Simulation summary

Task: estimate the r2SCAN+rVV10 result for HfMn$_2$O$_8$W (No. 65) (remark: not the ground state).
Answer: average volume per atom 11.3 A^3/atom

Q: What does PET-OMAD-S (machine-learned potential) give for Pd$_2$PtSc$_3$Sn$_3$ (No. 174)?
A: The average volume per atom is 18.9 A^3/atom.

Task: estimate the GGA-PBEsol result for AuMg$_2$Sn (No. 123).
Answer: average volume per atom 20.4 A^3/atom

Task: estimate the HSE06+D3 result for S$_4$TiZr (No. 10).
Answer: average volume per atom 21.2 A^3/atom

Task: estimate the HSE result for MoO$_4$Sr (No. 63).
Answer: average volume per atom 16.8 A^3/atom
When MoO4Sr (I41/a) is measured, the volume is 14.71 Å³/atom (diffraction).

Q: What does r²SCAN give for Co3ZnGa2 (P4/mmm)?
A: The average volume per atom is 11.4 A^3/atom.

Task: estimate the GGA-PBEsol result for Pt4AuCu (P4/mmm).
Answer: average volume per atom 14.8 A^3/atom

Q: What does GGA-PBEsol give for Ge$_2$Li$_9$Si (No. 71) (remark: doubtful)?
A: The average volume per atom is 14.8 A^3/atom.

Q: What does GGA-PBEsol give for Co2Cu2Ni (C2/m)?
A: The average volume per atom is 10.8 A^3/atom.

Task: estimate the r²SCAN result for Al$_4$IrPt$_2$ (No. 12).
Answer: average volume per atom 15.2 A^3/atom

Task: estimate the MS2 result for AsGeMgSb (No. 24).
Answer: average volume per atom 27.7 A^3/atom

Q: What does GGA-PBEsol give for Ag$_4$Hg$_2$I$_4$SSe (No. 8)?
A: The average volume per atom is 30.8 A^3/atom.

Task: estimate the HSE result for Al$_2$Ca$_6$GaLa$_3$N$_3$ (No. 12).
Answer: average volume per atom 24.5 A^3/atom

Task: estimate the r2SCAN+rVV10 result for NbNiRh (No. 38).
Answer: average volume per atom 13.9 A^3/atom

Q: What does r²SCAN give for Pb$_4$S$_3$Se (No. 11)?
A: The average volume per atom is 27.4 A^3/atom.

Task: estimate the HSE result for Y6NiBr10 (P-1).
Answer: average volume per atom 32.2 A^3/atom

Q: What does rVV10 give for Al$_4$SSe$_5$ (No. 8)?
A: The average volume per atom is 23.1 A^3/atom.

Q: What does GGA-PBEsol give for AgGaSTe (No. 24)?
A: The average volume per atom is 25.0 A^3/atom.

Q: What does GGA-PBEsol give for CGe$_6$Si (No. 8)?
A: The average volume per atom is 19.1 A^3/atom.

Task: estimate the GGA-PBEsol result for CsInVCl6 (P312) (remark: not the ground state).
Answer: average volume per atom 31.3 A^3/atom

Q: What does LDA give for CsF$_4$TlZn (No. 42)?
A: The average volume per atom is 16.3 A^3/atom.

Task: estimate the r²SCAN result for InIr$_4$O$_{14}$Y$_3$ (No. 166).
Answer: average volume per atom 11.8 A^3/atom

Q: What does HSE give for Br$_2$Cl$_4$Cs$_2$Te (No. 139)?
A: The average volume per atom is 36.2 A^3/atom.

Task: estimate the MACE-MPA-0 (machine-learned potential) result for CoFe$_2$Ga$_4$Hf$_2$Ir$_4$Ni$_3$ (No. 42).
Answer: average volume per atom 14.1 A^3/atom